crystal; space group; system; theory; remark; result; expt.
Ga6Se5S; -; freestanding sheet; rev-vdW-DF2; doubtful; EA 4.3 eV; -
Ti2CS; P63/mmc, No. 194; -; MACE-MPA-0 (machine-learned potential); -; volume per atom 13 Å³ per atom; volume = 12.49 Å³/atom (diffraction)